Computed values

[r2SCAN] α-Ta: cell volume per atom = 18.1 Å³/atom; vs expt.: volume 18.01 Å³/atom (diffraction)